Simulation summary

compound & space group & case & measured & method & remark & computed smallest direct gap [eV] \\
\hline
rhombohedral BiI3 & R-3 & sheet, 2 layers & bulk BiI3 (R-3): smallest direct gap 1.96 eV (single crystal, spectroscopic ellipsometry) & PBE+D3(BJ) & - & 2.466 \\
Al2PSb & Cm & (010) surface, 4.1 Å film & - & HSE06@PBE & - & 2.529 \\
InN & - & (11-20) surface plane, 7.1 Å thick layer & bulk InN (wurtzite, P63mc): band gap 0.69 eV (0 K) & LAK & - & 0.858 \\
AgBiO2 & Pmc21 & (110) surface, 10.6 Å film & - & PBE & - & 1.755 \\
BiSbSeTe2 & No. 160 & - & - & HSE06 & - & 0.469 \\
Al2CS & No. 156 & - & - & PBEsol & - & 2.210 \\
ordered Sc0.4In0.4Al0.2N & No. 44 & - & - & PBE & - & 1.391 \\
ordered In0.5Ga0.5N & No. 160 & - & In0.5Ga0.5N (alloy, wurtzite, P63mc): band gap 1.75 eV (film, 295 K, optical absorption) & PBE & doubtful: the gap is so narrow that the bands may be crossed or inverted & 0.108 \\
FePtSi2 & P21 & (001) surface, 4.7 Å film & - & PBEsol & doubtful: the gap is so narrow that the bands may be crossed or inverted & 0.259 \\
MgCdZnO3 & P3m1 & (11-20) surface, 6.7 Å film & - & HSE06@PBE & - & 2.786 \\
CdHgZnTe3 & No. 44 & (010) surface plane, 9.2 Å thick layer & - & HSE06@PBE & - & 1.720 \\
ordered Mg0.5Zn0.5O & No. 123 & (110) surface plane, 4.3 Å thick layer & Mg0.5Zn0.5O (alloy, P63mc): band gap 4.5 eV (film) & LDA & - & 2.691 \\
ordered Sb2Se1.5Te1.5 & No. 6 & freestanding sheet, layer count 1 & - & LDA & - & 0.652 \\
ordered W0.5Mo0.5Te2 & No. 8 & freestanding sheet, 3-layer stack & - & PBE0@PBE & - & 2.092 \\
Sr2NF & No. 166 & - & - & HSE06 & - & 2.600 \\
zinc-blende HgTe & - & (110) surface plane, 9.2 Å thick layer & bulk HgTe (F-43m): band gap 0 eV (a semimetal, at an unstated temperature) & LDA & - & 0.681 \\
alpha-SnSe & - & freestanding sheet, 3-layer stack & bulk SnSe (orthorhombic (GeS-type, Pnma)): smallest direct gap 1.07 eV (single crystal, 20 K, photoreflectance) & LDA & - & 0.823 \\
ZnSe & - & - & band gap 2.7 eV (p-type) & HSE06@PBE & - & 2.128 \\
B2AsSb & No. 160 & (11-20) surface plane, 3.5 Å thick layer & - & PBE+D4 & - & 1.564 \\
ZnF2 & - & (001)-cut slab, approximately 8 Å thick, with Hg on the outermost Zn sites & - & LDA & - & 2.163 \\
beta-Ga2Se3 & No. 9 & (010) surface plane, 11.7 Å thick layer & bulk Ga2Se3 (Cc): band gap 2.28 eV (optical absorption edge) & PBEsol & - & 1.371 \\
cubic BAs & - & (110) surface plane, 8.5 Å thick layer & bulk BAs (F-43m): smallest direct gap 4.12 eV (298 K, ellipsometry) & HSE03 & - & 1.896 \\
ordered Mg0.75Zn0.25O & No. 139 & (100) surface plane, 6.4 Å thick layer & - & PBE & - & 2.822 \\
zinc-blende SiGe & F-43m & (110) surface, 21.8 Å film, hydrogen-capped & - & PBE & - & 0.840 \\